Calculated properties

Crystal  Symmetry  System  Method  Calculated lowest direct bandgap [eV]  lab value
strontium titanium tin oxide Sr2TiSnO6  I4/m  (100)-oriented surface, d_slab = 11.2 Å  GGA-PBEsol  2.761  -
zinc-blende Si0.5Ge0.5(110) slab  -  H-passivated thin film, t = 5.9 Å  LDA  1.437  -
ilmenite CdSnO3  R-3  -  PBE0  3.580  band gap 3.07 eV (ilmenite)
Cu2WP2Cl2  Fmm2  two-dimensional structure, 1 ML  PBE0  2.280  -
Y2O2Te  I4/mmm  -  HSE  3.124  -
lutetium fluoride LuF3  P-3c1  (0001)-oriented surface, d_slab = 6.8 Å  GGA-PBE  6.614  -
ZnSiN2(11-20) slab  R-3m  d_slab = 8.5 Å  HSE06@PBE  2.577  -
CuAlTe2  I-42d  (110) surface, 6.4 Å film  HSE  0.914  bulk CuAlTe2 (I-42d): band gap 2.06 eV
CuPt-ordered GaP0.5As0.5(11-20) slab  -  d_slab = 8.0 Å  HSE06@PBE  2.171  GaP0.5As0.5 (alloy, F-43m): smallest direct gap 2.04 eV (polycrystal, 1e+17 carriers per cm³, 300 K, electroreflectance)
Mg2Hg2S3Se  R3m  -  GGA-PBE  0.607  -
ordered HgSe0.8Te0.2(100) slab  I-4m2  d_slab = 4.4 Å  HSE  1.746  -
Al3InAsSb3(11-20) slab  R3m  d_slab = 4.3 Å  rev-vdW-DF2  1.081  -
cristobalite-type GeO2(001) slab  P41212  d_slab = 10.8 Å  HSE06@PBE  4.138  bulk GeO2 (rutile, P42/mnm): band gap 4.68 eV (10 K, optical absorption)
Sn2GeSe6  C2/m  two-dimensional structure, 1 ML  PBE+D3  0.382  -
indium sulfide In2S3  R-3c  -  HSE06@PBE  1.704  In2S3 (β, tetragonal, spinel type, I41/amd): smallest direct gap 2.03 eV
Al2GeSiO7  Cm  (010) surface, 11.8 Å film  HSE06@PBE  4.871  -
tungsten molybdenum silicide W2MoSi6  C222  -  HSEsol  0.969  -
Pb2SSe  P4/nmm  (100) surface, 8.6 Å film  GGA-PBEsol  1.132  bulk PbS0.5Se0.5 (alloy, Fm-3m): band gap 0.33 eV (300 K)
Si3Ge2Sn(11-20) slab  P3m1  H-passivated thin film, t = 8.1 Å  GGA-PBE  1.210  -
hexagonal diamond Si  P63/mmc  (11-20) surface, 7.7 Å film, hydrogen-capped  HSE06@PBE  2.628  bulk Si (Fd-3m): smallest direct gap 3.4 eV (300 K)
Ge5SSeTe3(010) slab  Cm  d_slab = 4.1 Å  PBE0@PBE  2.176  -
CuPt-ordered In0.5Al0.5P(11-20) slab  -  d_slab = 8.0 Å  HSE06@PBE  2.459  In0.5Al0.5P (alloy, F-43m): smallest direct gap 2.61 eV (film, 6e+17 carriers per cm³, p-type cladding layer in laser structure, photoreflectance)
rock-salt BaS(110) slab  Fm-3m  d_slab = 8.9 Å  PBE0@PBE  3.934  bulk BaS (NaCl type, Fm-3m): smallest direct gap 3.94 eV (single crystal, 2 K, direct gap at X point)
SrI2  Pnma  (100) surface, 18.9 Å film  HSE06@PBE  4.749  -
alpha-CdSO4  -  -  HSE06@PBE  5.098  -
ordered W0.5Mo0.5O2  Cm  -  HSE06@PBE  2.145  -
rutile SnO2  P42/mnm  -  LDA  0.388  band gap 3.5 eV (n-type electrode)
ordered Ca0.5Ba0.5S  R-3m  -  HSE06@PBE  3.503  -
WSTe  R3m  -  HSE06@PBE  1.998  -
rock-salt CsF  Fm-3m  (110) surface, 4.3 Å film  HSE  5.783  -
wurtzite GaAs  P63mc  -  HSE  1.458  GaAs (F-43m): band gap 1.43 eV (bulk)
rutile-type SiO2(100) slab  -  d_slab = 6.4 Å  PBE0@PBE  7.256  bulk SiO2 (P42/mnm): optical gap 8.75 eV (single crystal, 290 K, optical absorption threshold)